Sc3NiIn2 (P4/mmm) by DFT (r2SCAN) -> density of electronic states g(E) within roughly 0.4 eV on either side of the Fermi level 0.574 states/eV per atom, electron spin polarization in an energy window around EF 10.19 %, maximum site-projected spin moment 0.385 μB
W2Co3Pt4 (C2/m), (110) surface, 10.3 Å film by DFT-PBEsol -> vacuum work function 4.7 eV
YZr4Ru5 (110) surface (P4/mmm, no. 123), 4.6 Å thick by DFT (r2SCAN) -> average distance from each atom to its closest neighbor 2.626 Å, film thickness t from the outermost nuclear positions 2.575 Å, minimum distance between any two atoms 2.555 Å
1T-niobium disulfide (P-3m1, no. 164), Pt-for-Nb substitution, site fraction 1/9 by r²SCAN+D3(BJ) -> substitution energy E_sub 2.9 eV
Ti2ZnO (Cmcm, no. 63) by DFT (r2SCAN) -> density of electronic states g(E) within roughly 0.2 eV on either side of the Fermi level 0.677 states/eV per atom
CoFCl (P21/m, no. 11), free-standing 2D crystal, 1L by rVV10 -> theoretical E_gap 0.4 eV
Ca3YHf2As6 (C2/m, no. 12), neutral missing As atom (site 2 of 2), 36-atom supercell, elemental reference states by DFT (r2SCAN) -> defect formation energy 1.8 eV
Y4BiTe3 (Cmmm, no. 65), neutral missing Bi atom, supercell of 32 atoms by DFT (r2SCAN) -> mean outward relaxation of the nearest neighbours around the defect -0.395 Å, maximum host-atom displacement Δr_max 0.492 Å
AlAsO4 (P21) by SevenNet-l3i5 (machine-learned potential) -> mean atomic volume 17 Å³ per atom [expt.: AlAsO4 (P3121): volume = 13.66 Å³/atom (diffraction)]
NbWMo3 (100) surface (I4mm, no. 107), 9.5 Å thick by DFT (r2SCAN) -> density of electronic states g(E) within roughly 0.2 eV on either side of the Fermi level 0.888 states/eV per atom
Ba2AgCu (Pmc21, no. 26) by r²SCAN+SOC -> density of electronic states g(E) within roughly 0.4 eV on either side of the Fermi level 0.681 states/eV per atom
CuIrS2 (100) surface (P21/m, no. 11), 11.8 Å thick by HSE12 -> E_vac − E_VBM 6.1 eV
Pd6Se7Cl (Pm, no. 6), close dopant pair by vdW-DF3-opt2 -> density of electronic states g(E) within roughly 0.4 eV on either side of the Fermi level 0.589 states/eV per atom
RuSbP (Pmn21), (100) surface, 12.1 Å film by HSEsol (remark: doubtful: it includes the strain energy of another functional's geometry) -> γ_surf 1.8 J m⁻²
Cs4PtO4, (010) thin film, film thickness ~13 Å, plane indexed on the ordered lattice by DFT (r2SCAN) -> vacuum work function 3.4 eV
IrCo7Ni2 (C2/m), (100) surface, 18.7 Å film by DFT (r2SCAN) (remark: doubtful: it includes the strain energy of another functional's geometry) -> γ_surf 2.6 J m⁻²
SnGeSe4 (P-42c) by DFT-PBEsol -> hole conductivity effective mass (directional harmonic mean) 0.210 m₀, Hill-averaged shear modulus GH 8.89 GPa, VRH Young's modulus 23.45 GPa, stiffness matrix element C11 34.68 GPa, stiffness matrix element C12 6.65 GPa
PdCuAsO (P4/nmm), neutral Pd vacancy, 32-atom cell by revTPSS -> density of electronic states g(E) within roughly 0.4 eV on either side of the Fermi level 0.422 states/eV per atom
Rb5Au3O2 (100) surface (Pbam, no. 55), 14.6 Å thick by HISS -> theoretical E_gap 2.1 eV
Ti3Pd4In2 (P-3m1, no. 164) by DFT-PBEsol -> stiffness matrix element C13 105.3 GPa, stiffness matrix element C33 224.3 GPa, stiffness matrix element C44 26.56 GPa, maximum site-projected spin moment 0.250 μB, ν (Hill average) 0.420, longitudinal wave velocity of the polycrystalline aggregate 4.529 km s⁻¹
cubic perovskite BaFeO3 by hybrid DFT (HSE06) -> theoretical E_gap 0.0 eV
MnWN2 (P63/mmc, no. 194), Cr-for-W substitution, site fraction 1/8 by DFT (r2SCAN) -> density of electronic states g(E) within roughly 0.4 eV on either side of the Fermi level 0.422 states/eV per atom, electron spin polarization in an energy window around EF -8.38 %, maximum site-projected spin moment 2.997 μB
CrGaB2O6 (R-3, no. 148), Zn-for-B substitution, site fraction 1/8 by DFT (r2SCAN) -> theoretical largest energy gap near the Fermi level 2.426 eV, theoretical energy separation between the highest filled and lowest empty states 0.000 eV
monoclinic NaSbS2 (C2/c), (001) surface, 14.2 Å film by hybrid DFT (HSE06) -> average distance from each atom to its closest neighbor 2.543 Å, film thickness t from the outermost nuclear positions 11.45 Å, minimum distance between any two atoms 2.354 Å
Ni2AuInSb (P3m1, no. 156) by rVV10 -> density of electronic states g(E) within roughly 0.2 eV on either side of the Fermi level 0.408 states/eV per atom
HfNi2Si2 (I4/mmm), In substituting for Si, 1 in 10 by DFT (LDA) -> density of electronic states g(E) within roughly 0.4 eV on either side of the Fermi level 0.577 states/eV per atom
MnFe4 (001) surface (I4/mmm, no. 139), 7.0 Å thick by DFT-PBEsol -> density of electronic states g(E) within roughly 0.2 eV on either side of the Fermi level 1.293 states/eV per atom, electron spin polarization in an energy window around EF -1.00 %, maximum site-projected spin moment 2.894 μB
Y3Au2Al3 (P-62m, no. 189) by DFT (LDA) (remark: doubtful: it includes the strain energy of another functional's geometry) -> formation energy from the elements -0.6 eV per atom
Mg2CdS2Se (Cmc21, no. 36), Sb-for-Mg substitution, site fraction 1/12 by hybrid DFT (HSE06) -> substitution energy E_sub 4.5 eV
Cs2WOBr3Cl2 (Fmm2) by SCAN+rVV10 -> theoretical E_gap 0.0 eV
Sr2YSbO6 (P21/c, no. 14) by DFT (r2SCAN) -> theoretical E_gap 4.8 eV
monoclinic zinc molybdate (001) surface, 9.7 Å thick by hybrid DFT (HSE06) -> E_vac − E_CBM 4.2 eV